[HSE06 hybrid DFT] wolframite-type ScNbO4 in P2/c, V substituting for Nb, 1 in 8: calculated maximum gap around the Fermi energy = 4.161 eV, calculated energy of the lowest unoccupied state relative to the highest occupied state = 4.161 eV [experimental value: ScNbO4 (P2/c): optical gap = 4.8 eV (from a fit with excitons, not a Tauc plot, at room temperature, by diffuse reflectance, on a powder)]
[r2SCAN meta-GGA] MgV2O4 in I41/amd, Ru substituting for V, 1 in 8 (remark: doubtful: the reference from which the result counts may be unsound): substitution energy E_sub = 3.92 eV
[r²SCAN+D4] CdGa5Al5O16 in Cm, neutral O vacancy (site 4 of 12), 27-atom cell, from the pure elements: formation energy E_f = 6.01 eV
[HSE06 hybrid DFT] MgSc3Au2 in P4/mmm, (110) surface, 9.7 Å film (remark: doubtful: it includes the strain energy of another functional's geometry): E_surf = 1.18 J m-2
[MS-B86bl] ZrIr2Ni in P4/mmm, Ag substituting for Ni, 1 in 8 (remark: doubtful: it includes the strain energy of another functional's geometry): substitution energy E_sub = 1.10 eV
[HISS] LiLa2NbO6 (010) surface in P2_1/c, monoclinic, 11.5 Å slab: VBM depth below vacuum = 7.03 eV
[r2SCAN meta-GGA] Pb3SnSe4 in C2/m, (010) surface, 6.4 Å film: E_surf = 0.54 J m-2
[HSE06 hybrid DFT] NbCrS5 in P2_1/m, monoclinic: magnetic moment per atom = 0.41 μB/atom
[PET-MAD-S 1.6 (machine-learned potential)] In6NSb2PAs2 in Cm, monoclinic: volume per atom = 27.3 A^3/atom
[vdW-DF3-opt2] AgCu3 (001) surface in P4/nmm, tetragonal, 13.7 Å slab: density of states within about 0.2 eV of the Fermi energy = 0.286 states/eV per atom
[BEEF-vdW] SnGe3Si12 in Cm, monoclinic, neutral Si interstitial, 48-site supercell, all Δμ = 0 relative to the elemental phases (remark: doubtful: it includes the strain energy of another functional's geometry): formation energy E_f = 2.83 eV
[GGA-PBEsol] ScMnPt2 in I4/mmm, (100) surface, 4.1 Å film: density of states within about 0.2 eV of the Fermi energy = 0.615 states/eV per atom, spin polarization near the Fermi level = -11.00 %, highest spin magnetic moment among all atomic sites = 4.077 μ_B
[PBEsol+D3(BJ)] K4Si2As3P in Cm, monoclinic: formation energy from the elements = -0.52 eV per atom
[HSE06 hybrid DFT] Nb5W3 (110) surface in P4/mmm, tetragonal, 9.1 Å slab (remark: doubtful: it includes the strain energy of another functional's geometry): E_surf = 2.77 J m-2
[r2SCAN meta-GGA] Pd3Ni7 in C2/m, monoclinic: a = 13.11 Å, b-axis length = 3.638 Å, unit-cell edge length c = 5.142 Å, density = 10.10 g/cm3, average nearest-neighbor distance = 2.528 Å, conventional-cell β = 101.8 °
[OFR2] Sr2Ca2MgCdP4 in Cm, monoclinic: electron band mass = 0.37 m_0
[HSE06 hybrid DFT] ilmenite-type MgSnO3: volume per atom = 11.3 A^3/atom
[GGA-PBEsol] ZrBrCl, neutral Br on the Cl site in a sheet, 36-site supercell, all Δμ = 0 relative to the elemental phases: formation energy E_f = 0.36 eV
[GGA-PBEsol] Nb2TiSiC4 in P3m1, neutral C vacancy (next to 4 Nb), 32-atom cell, from the pure elements: formation energy E_f = 0.38 eV
[TASK] Zr2MnCu in P4/mmm, (110) surface, 4.5 Å film: calculated E_g = 0.00 eV
[GGA-PBEsol] GaBiO4 in Cmmm, orthorhombic: incompressibility = 168 GPa
[GGA-PBEsol] Ge9C in Imm2, orthorhombic: volume per atom = 20.3 A^3/atom
[HSE06 hybrid DFT] BaMgO2 (100) surface in P4/nmm, tetragonal, 11.8 Å slab: VBM depth below vacuum = 4.87 eV
[HSE06 hybrid DFT] Pt2Si in P31m, Al substituting for Pt (11-fold site), 1 in 18 (remark: doubtful: the cell's symmetry or starting geometry may have kept it from a lower structure): substitution energy E_sub = 0.35 eV
[rVV10] GaTe in R-3m: volume per atom = 31.7 A^3/atom [experimental value: GaTe (C2/m): volume = 29.94 Å³/atom (diffraction)]
[vdW-DF-C09] Hf2Sn (001) surface in I4/mmm, tetragonal, 4.8 Å slab: electron work function = 3.07 eV
[PBEsol+DMFT] Fe3PtNi3 in I4mm, tetragonal, substitutional Mn impurity at the Ni site (next to 8 Fe and 4 Ni), 1 out of 15: maximum dynamically screened moment of a d shell in the paramagnetic state = 2.229 μ_B, largest unscreened (instantaneous) d-shell local moment = 2.765 μ_B
[HSE03] Ti4NbN4 in I4/m, (100) surface, 10.0 Å film (remark: doubtful: it includes the strain energy of another functional's geometry): E_surf = 2.39 J m-2
[GGA-PBEsol] CaPdIn6 in P4/mmm: volume per atom = 24.8 A^3/atom
[r2SCAN meta-GGA] Ti5Ru3 in P4/mmm, (110) surface, 10.8 Å film: density of states within about 0.2 eV of the Fermi energy = 0.678 states/eV per atom
[HSE06 hybrid DFT] CaTiF6, (001) film, about 8 Å thick, with Cl for the outermost F: calculated E_g = 4.84 eV
[r²SCAN+D4] LuLaO2 in R-3m, rhombohedral: formation energy from the elements = -3.19 eV per atom